Formula  Space group  System  expt.  Functional  Result
In3BN2P2  P-4m2  -  -  GGA-PBEsol  E_f 0.0 eV/atom
CdI2-type hafnium diselenide  -  ε_[0001] = +0.5%, uniaxial  unstrained HfSe2 (1T, P-3m1): smallest direct gap = 2.02 eV (reflectivity)  HSE06+D3(BJ)  calculated minimum direct energy gap 2.242 eV
Ca2SiTe4  I-42m  -  -  PET-MAD-S 1.6+D3(BJ) (machine-learned potential)  E_f -0.9 eV/atom
cubic double perovskite Sr2MnWO6  Fm-3m  -  -  HSE  magnetization M 0.5 μB/atom
PtMoNb₆  #200  -  -  SG4  D(E) averaged from about 0.2 eV below to about 0.2 eV above EF 1.031 states/eV per atom
CuPt₈  #139  -  -  GFN1-xTB (tight binding)  volume per atom 17 Å³/atom
Pd₂YCa  #123  -  -  SG4  calculated Eg 0.0 eV
Li₄NCl  #166  (0001) biaxial strain, ε = +0.5%  -  GGA-PBEsol  strain component in the direction normal to (0001) -0.209 %
LiCaN  P42/mmc  -  LiCaN (Pnma): formation enthalpy = -217 kJ/mol, or -0.749 eV/atom (powder, high-temperature oxide melt drop solution calorimetry)  PBEsol+D3(BJ)  E_f -0.8 eV/atom
Ca₄Cs₄SbPAs₂  #107  -  -  optPBE-vdW  E_f -0.9 eV/atom
Al₄P₂AsSb  #38  (001) biaxial strain, ε = +0.75%  -  HSE12  calculated Eg 1.4 eV
ZnCdMg₄O₆  #6  -  -  GGA-PBEsol  transverse sound velocity vt of the polycrystalline aggregate 2.866 km s⁻¹; Debye temperature from elastic constants 387.3 K